Computed values

According to PET-OMat-S (machine-learned potential), thiospinel MgCr2S4 has a volume of 19.0 Å³/atom.
Experiment gives unstrained Cu4O3 (I41/amd) an ordered moment of 0.46 μB (single crystal, for Cu, single-crystal neutron diffraction). At the r²SCAN level, Cu4O3 (I41/amd) (-4.5% biaxial strain in the (001) plane) shows a density of states within about 0.4 eV of the Fermi level of 0.227 states/eV per atom, a spin polarisation near the Fermi level of -11.47 % and a largest spin moment on one atom of 0.571 μB.
At the GFN1-xTB (tight binding) level, GeSi4C5 (P3m1, #156) (+0.5% biaxial strain in the (0001) plane) shows a volume of 11.6 Å³/atom.
At the PBE+D3(BJ) level, Mo2TeS3 (Cm, #8) shows a shortest distance from Te to its first shell of neighbours of 2.700 Å and a longest distance from Te to its first shell of neighbours of 2.705 Å.
At the r²SCAN level, GeTi2O6 (C222, #21) (remark: doubtful: it includes the strain energy of another functional's geometry) shows a formation energy of -2.70 eV/atom.
At the PBEsol level, PbZnSe2 (P3m1, #156) shows a formation energy of -0.43 eV/atom.
At the r²SCAN level, RuPt (P-6m2) (+1.5% biaxial strain in the (11-20) plane) shows a lattice constant a of 2.776 Å, a lattice constant c of 4.472 Å, a density of 16.72 g/cm³, a mean distance to the nearest neighbour of 2.716 Å, a shortest distance from Pt to its first shell of neighbours of 2.716 Å and a longest distance from Pt to its first shell of neighbours of 2.776 Å.
According to CHGNet 0.3.0 (machine-learned potential), cubic perovskite AgTaO3 (-3% biaxial strain in the (001) plane, other dimensions held) (remark: without LO-TO splitting) has a highest zone-center phonon frequency of 671 cm-1.
At the PBEsol level, Al4P2NSb (Pmm2, #25) shows a formation energy of -0.49 eV/atom.
At the PBE level, orthorhombic CaHfO3 (Pnma) (+1.5% biaxial strain in the (100) plane, other dimensions held) shows a hole mass (harmonic mean over directions) of 0.901 m_e.
According to PET-OMat-S (machine-learned potential), a sheet of InTe has a lowest optical phonon at the zone centre (negative if imaginary) of 30.46 cm⁻¹.
Measurements on SrTiO3 (Pm-3m) find a band gap of 3.3 eV (cubic perovskite, indirect, approximate). At the B3LYP level, cubic SrTiO3 shows a calculated band gap of 3.58 eV.
According to PBE+D3, Zn5C2Te (P-62m, #189) (-3% biaxial strain in the (0001) plane, other dimensions held) has an energy relative to the unstrained cell of 17.61 meV/atom and a mean in-plane stress, positive in tension of -6.048 GPa.
According to PBEsol, Cu2ClF (P4/mmm, #123) has a density of states within about 0.2 eV of the Fermi level of 0.137 states/eV per atom, an elastic constant C11 of 76.10 GPa, an elastic constant C12 of 67.16 GPa, an elastic constant C13 of 77.25 GPa, an elastic constant C33 of 189.8 GPa and an elastic constant C44 of -0.63 GPa.
According to r²SCAN+D3(BJ), HfPtSe4 (C2/m, #12) (-1.5% biaxial strain in the (100) plane) has a longest distance from Se to its first shell of neighbours of 2.653 Å and a strain normal to the (100) plane of 1.164 %.
At the SevenNet-l3i5 (machine-learned potential) level, KB3C5 (Amm2, #38) shows a lowest optical phonon at the zone centre (negative if imaginary) of 70.19 cm⁻¹.